formula & space group & system & theory & result & lab value \\
\hline
La$_{3}$Be$_{2}$B$_{4}$ & P$\bar{3}$m1, No. 164 & - & r2SCAN+rVV10 & mean atomic volume 15.4 Å3/atom & - \\
LuAl(BO$_{3}$)$_{2}$ & R$\bar{3}$, No. 148 & - & hybrid DFT (HSE06) & calculated minimum direct energy gap 7.91 eV; calculated E$_{g}$ (with SOC) 7.76 eV & - \\
Ti$_{6}$Fe$_{5}$In$_{2}$ & R$\bar{3}$m, No. 166 & - & DFT (r2SCAN) & G-modulus 45 GPa; elastic modulus 120 GPa & - \\
Ti4Al2Bi & P4/nmm & - & DFT (r2SCAN) & E$_{form}$ -0.34 eV/atom & - \\
(001) HfZr$_{2}$Ni$_{2}$ surface & C2/m, No. 12 & without spin polarization & DFT (r2SCAN) & surface energy per unit area 1.66 J/m² & - \\
alpha-Li2IrO3 & C2/m & - & hybrid DFT (HSE06) & calculated E$_{g}$ 1.52 eV & band gap = 0.34 eV (optical conductivity onset) \\
Cu$_{3}$S$_{2}$ & P$\bar{4}$2$_{1}$m, No. 113 & - & DFT (r2SCAN) & E$_{form}$ -0.27 eV/atom & - \\
Ca$_{2}$FeCrO$_{5}$ & Pmc2$_{1}$, No. 26 & - & r2SCAN+U & mean atomic volume 12.4 Å3/atom & - \\
YAsS & Cmce, No. 64 & elements: metals & r2SCAN+rVV10 & E$_{form}$ of the lowest-energy stoichiometric antisite pair 5.07 eV & - \\
SrCaY2Co2Ru2Si4 & P4mm & - & DFT (r2SCAN) & mean atomic volume 21.0 Å3/atom & - \\
Ac$_{2}$CoSi & R3m, No. 160 & - & r2SCAN+rVV10 & E$_{form}$ -0.34 eV/atom & - \\
KCuS & Pnma, No. 62 & - & DFT (r2SCAN) & mean atomic volume 29.4 Å3/atom & - \\
neodymium dititanate & Fd$\bar{3}$m, No. 227 & - & hybrid DFT (HSE06) & ρ$_{calc}$ 6.04 g cm⁻³; formation energy ΔE$_{cp}$ relative to the most competing phases 41 meV per atom & Nd2Ti2O7 (P21/m): density = 5850 kg/m³ \\
Ca$_{4}$Ir$_{6}$O$_{19}$ & I23, No. 197 & - & DFT (r2SCAN) & E$_{form}$ -1.52 eV/atom & - \\
Ag$_{2}$CuPO$_{4}$ & P1, No. 1 & H$_\text{i}$ & the study of a defect (r2SCAN, against HSE06's band edges) & mid-gap defect formation energy in the most favourable chemical-potential limit 1.11 eV & - \\
TiFeCo2Sb2 & P-4m2 & - & DFT (r2SCAN) & maximum local magnetic moment 3.20 Bohr magnetons; magnetization 0.47 T; absolute spin polarisation at the Fermi level 100 %; energy gain of the FM state over the most stable alternative spin configuration 17 meV per magnetic atom & - \\